Computed values

Calculations on vanadium tungsten boride (VWB4) [Pmmm] with PET-MAD-S 1.6 (machine-learned potential) yield a Voigt–Reuss–Hill shear modulus of 175.4 GPa, an E_Hill of 427.3 GPa, a ν_H of 0.218, a longitudinal acoustic velocity (polycrystalline average) of 7.208 km/s, a transverse sound velocity v_t of the polycrystalline aggregate of 4.329 km/s and an elastic-constant Debye temperature T_D of 706.4 K.

With DD-RSH-CAM, we obtain for Cl6 N1 S2 Sb1 [Immm] (at 6 GPa) a calculated minimum direct energy gap of 2.864 eV.

With HLE17, we obtain for PbSrAsSbO6 [F-43m] a calculated minimum direct energy gap of 1.966 eV.

With HSE06, we obtain for the Pt-Ni-Al compound Pt2NiAl3 [P-4m2] (at 8 GPa) a N(E) within ~0.2 eV of E_F of 0.338 states/eV per atom.

Calculations on BaCu4Se3 [Cmcm] (+1.5% biaxial strain in the (100) plane) with LDA yield a N(E) within ~0.4 eV of E_F of 0.083 states/eV per atom.

With LDA, we obtain for neptunium gold germanide (NpAu2Ge2) [I4/mmm] (remark: not the ground state) a ΔH_f of 0.0 eV per atom.

Calculations on the Ca-Mg-Rh compound Ca2MgRh2 [Immm] with PBEsol yield a cell volume per atom of 21 Å3/atom.

With optB88-vdW, we obtain for B2 N5 Sc2 Y1 [R3m] (at 1.5 GPa) a N(E) within ~0.2 eV of E_F of 0.470 states/eV per atom.

Calculations on the Lu-Ga-Al compound LuGa2Al2 [I4/mmm] ((001) biaxial strain, ε = +2%) with r2SCAN (remark: doubtful) yield a c-axis length of 10.93 angstrom.

Calculations on Li4HF3 [Pm-3m] with r2SCAN yield a cell volume per atom of 8 Å3/atom.

With PET-MAD-S 1.6 (machine-learned potential), we obtain for Ba1 F1 In1 Te2 [P4/mmm] (remark: without LO-TO splitting) an ω_max(Γ) of 311 cm^-1.

Calculations on Lu1 O6 Sb1 Zr1 [P312] with SevenNet-l3i5 (machine-learned potential) yield a min. optical phonon freq. at Γ (imag. as negative) of 79.40 cm^-1.

With r2SCAN, we obtain for Ta5VCr2 [I4/mmm] (+1.5% biaxial strain in the (110) plane) a cell volume per atom of 16 Å3/atom.

Calculations on L10 VRh with TASK yield a N(E) within ~0.2 eV of E_F of 1.004 states/eV per atom and a mean magnitude of the group velocity on the Fermi surface of 4.710 10⁵ m/s.

Calculations on the Nb-Pt-Pd compound Nb2PtPd3 [Pmm2] with PET-OMAD-S (machine-learned potential) yield a B_0 of 212 GPa.

With r2SCAN, we obtain for the Ni-Au-Ag-In compound Ni4AuAgIn6 [P2/m] a ΔH_f of -0.2 eV per atom.

With B3PW91, we obtain for cesium copper phosphide (CsCu2P) [I4_1/amd] (at 2 GPa) a calculated minimum direct energy gap of 2.266 eV.

Calculations on Ga2 Se1 Si1 [I-42d] (+3% [100]/[001] shear strain) with LDA yield a calculated minimum direct energy gap of 0.731 eV.

With PET-OMat-S (machine-learned potential), we obtain for the Ti-Mo-Mn compound TiMo2Mn [F-43m] (remark: without LO-TO splitting) an ω_max(Γ) of 276 cm^-1.

Calculations on lutetium tantalum nitride (LuTaN2) [P6_3/mmc] with MS2 (remark: doubtful: the cell isn't fully relaxed) yield a ΔH_f of -1.6 eV per atom.

Experiment gives unstrained Li3PO4 (Pnma) an optical gap of 8.37 eV (single crystal, 78 K, optical absorption edge at K = 100 cm-1). With HSE06, we obtain for beta-Li3PO4 (-2% strain applied along the [100] axis) a calculated minimum direct energy gap of 7.954 eV.

With HSE06+D3, we obtain for C6H12Se2 [P-1] (at 1.5 GPa) an electron band mass of 2.13 mₑ.

In experiments on LaCN2Cl (P21/m), a = 5.33, b = 4.03, c = 7.545 Å (single crystal, 293 K, single-crystal X-ray diffraction, on the paper's own axes). Calculations on LaCN2Cl [P21/m] (-2.4% biaxial strain in the (001) plane) with PBEsol yield a unit-cell parameter a of 5.181 angstrom, a b of 3.889 angstrom, a c-axis length of 7.629 angstrom, a density ρ of 4.714 g cm⁻³, an average nearest-neighbour interatomic distance of 1.831 angstrom and a shortest Cl–neighbor distance in the first coordination shell of 3.005 angstrom.

Calculations on Ge4 N8 Pb1 Si1 [I-4] with SCAN yield a calculated electronic band gap of 1.3 eV.

With PBEsol, we obtain for Ge12 Pb1 Sn3 [P3m1] (+1% strain applied along the [11-20] axis) a strain energy of 0.578 meV atom⁻¹ and a uniaxial stress (+ tensile, − compressive) of 0.777 GPa.

Calculations on sodium strontium antimonide (NaSrSb) [P6_3/mmc] (-0.5% strain applied along the [1-100] axis) with TPSSh yield a cell volume per atom of 32 Å3/atom.

With HSE06+D3, we obtain for Al2Te2S3 [C2/m] a calculated minimum direct energy gap of 1.462 eV.

With mBEEF, we obtain for hafnium molybdenum arsenide (Hf2MoAs6) [C222] a cell volume per atom of 17 Å3/atom.

With PBEsol+DMFT, we obtain for the Au-Pd compound Au5Pd [P4/mmm] a largest lasting magnetic moment of any d shell in the paramagnetic regime of 0.009 μ_B, a maximum short-time (τ = 0) d-shell moment of 0.604 μ_B and a quasi-particle mass in units of the bare band mass of 1.008.

Calculations on the Co-Ag-Ru-Al compound Co6AgRu2Al6 [Fmmm] with PBEsol yield a net magnetic moment μ of 0.5 Bohr magnetons per atom.

Calculations on indium cobalt antimonide (InCoSb) [F-43m] with OFR2 yield a ΔH_f of -0.1 eV per atom.

With EAM (force field), we obtain for the Ni-Mg compound Ni8Mg [I4/mmm] (remark: without LO-TO splitting) an ω_max(Γ) of 397 cm^-1.